When rhombohedral Ta2FePtSn2 in R3m, No. 160 (non-spin-polarized) is calculated with r2SCAN, the computed band gap is 1.04 eV.
When hexagonal FeTa4S8 in P63/mmc, No. 194 is calculated with PBEsol, the computed band gap is 0.00 eV.
When Li2CaGe in Pmmn is calculated with HSE06, the computed band gap is 0.00 eV.
We ran HSE06 on tetragonal KAg2SbS4 in I-42m, No. 121 and found that its computed band gap is 1.41 eV.
We ran r2SCAN on monoclinic Mn5O8 in C2/m, No. 12 and found that its computed band gap is 0.82 eV.
We ran HSE06 on KLaP2S6 in P21 and found that its computed band gap is 3.67 eV.
We ran HSE06 on tetragonal SiCO4 in I-4, No. 82 and found that its computed band gap is 9.17 eV.
We ran HSE06 on orthorhombic MgBe2O3 in Cmc21, No. 36 and found that its computed band gap is 7.21 eV.
When tetragonal AgZn2BS4 in P-42m, No. 111 is calculated with r2SCANh, the computed band gap is 2.10 eV.
We ran HSEsol on orthorhombic BaAl2Se4 in Cccm, No. 66 and found that its computed band gap is 3.97 eV.
When tetragonal Fe3Pt in I4/mmm, No. 139 is calculated with r2SCAN, the computed band gap is 0.00 eV.
We ran r2SCAN on tetragonal Y2NiN2 in I4/mmm, No. 139 and found that its computed band gap is 0.00 eV.
We ran r2SCAN on SrMgSb2 in Imm2 and found that its computed band gap is 0.00 eV.
We ran r2SCAN+rVV10 on tetragonal KNi2Co2Se4 in I-4m2, No. 119 and found that its computed band gap is 0.00 eV.
When CsAlCl4 in I-4 is calculated with HSE06, the computed band gap is 6.97 eV.
When GaAl3O6 in R-3 is calculated with r2SCAN, the computed band gap is 5.83 eV. Experimentally, GaAl3O6 (alloy, R-3c) has a band gap of 7.88 eV (film, XPS energy-loss onset).